First-principles data

Q: What does PBEsol+U give for GdCa2O3 [P-3m1, No. 164] (remark: not the ground state)?
A: The net magnetic moment is 1.20 μB/atom.

Q: What does PBEsol give for GaMn2AgTe4 [I-42m, No. 121] (remark: not the ground state)?
A: The net magnetic moment is 1.22 μB/atom.

Q: What does HSE06 give for ordered PrMn2Si1.5Ge0.5 [Amm2, No. 38] (remark: doubtful)?
A: The net magnetic moment is 1.85 μB/atom.

Q: What does TM give for Co3PtGe2 [P4mm, No. 99]?
A: The net magnetic moment is 0.45 μB/atom.

Task: estimate the BLYP result for MnFeZn4 [P4/mmm] (+1.6% uniaxial strain along [100]).
Answer: net magnetic moment 0.86 μB/atom

Q: What does HSE06 give for MnSe [Pmc21, No. 26] (with the lattice vectors of MnS)?
A: The net magnetic moment is 0.00 μB/atom.

Task: estimate the TM result for Co3Fe3Ti2TaSi3 [Imm2, No. 44].
Answer: net magnetic moment 0.33 μB/atom

Q: What does r2SCAN give for FeSc2KO6 [R-3, No. 148] (with the lattice vectors of KLa2FeO6)?
A: The net magnetic moment is 0.30 μB/atom.

Q: What does r²SCAN+rVV10 give for AgPdNi3 [C2/c, No. 15]?
A: The net magnetic moment is 0.49 μB/atom.

Task: estimate the PBEsol result for BaEu4Y [P4/mmm].
Answer: net magnetic moment 5.01 μB/atom

Q: What does PBEsol give for SnPd2Mn [Fm-3m, No. 225]?
A: The net magnetic moment is 1.03 μB/atom.
In the lab, it shows a saturation moment per atom of 1.05 μB.

Q: What does PBEsol give for Ni3Rh2 [I4/mmm, No. 139] (remark: doubtful: two programs disagree under PBEsol)?
A: The net magnetic moment is 0.27 μB/atom.

Task: estimate the PBEsol+SOC result for FeCo4 [R-3m].
Answer: net magnetic moment 1.80 μB/atom
As measured, Fe0.2Co0.8 (alloy) has a saturation moment per atom of 1.95 μB.

Q: What does PBEsol give for Cu3Au-type Pt3V (uniaxial [111] strain of +2%) (remark: doubtful)?
A: The net magnetic moment is 0.31 μB/atom.
When unstrained Pt3V (Pm-3m) is measured, the saturation moment per atom is 0.025 μB (4.2 K, high-field magnetization to 150 kOe).

Q: What does LDA give for Au8NiMnSc2 [I4/mmm, No. 139]?
A: The net magnetic moment is 0.30 μB/atom.

Task: estimate the r2SCAN result for Co2TaMg [P4/mmm, No. 123] ((001) biaxial strain, ε = -0.8%).
Answer: net magnetic moment 0.32 μB/atom

Task: estimate the rev-vdW-DF2+SOC result for CoV [Pm-3m, No. 221].
Answer: net magnetic moment 0.93 μB/atom

Q: What does r2SCAN give for AlCo2Si [Fm-3m, No. 225] ((110) biaxial strain, ε = +0.8%)?
A: The net magnetic moment is 0.31 μB/atom.

Task: estimate the r2SCAN result for InAgAu2Co [P3m1, No. 156].
Answer: net magnetic moment 0.39 μB/atom

Task: estimate the PBEsol result for YCo4Ga [F-43m] (-3% uniaxial strain along [001]).
Answer: net magnetic moment 0.67 μB/atom
Measurements on unstrained YCo4Ga (alloy, P6/mmm) find a saturation moment per atom of 0.7167 μB (4 K, magnetisation to 9 T).

Task: estimate the r²SCAN+SOC result for TaPd2Ni [P4/mmm].
Answer: net magnetic moment 0.18 μB/atom

Q: What does PBEsol give for ScIr2Pb [Fm-3m]?
A: The net magnetic moment is 0.18 μB/atom.

Q: What does PBEsol+U give for Cd2CuAs2O8 [P-1, No. 2]?
A: The net magnetic moment is 0.08 μB/atom.

Task: estimate the r²SCAN+rVV10 result for stannite CoCu2GeSe4.
Answer: net magnetic moment 0.00 μB/atom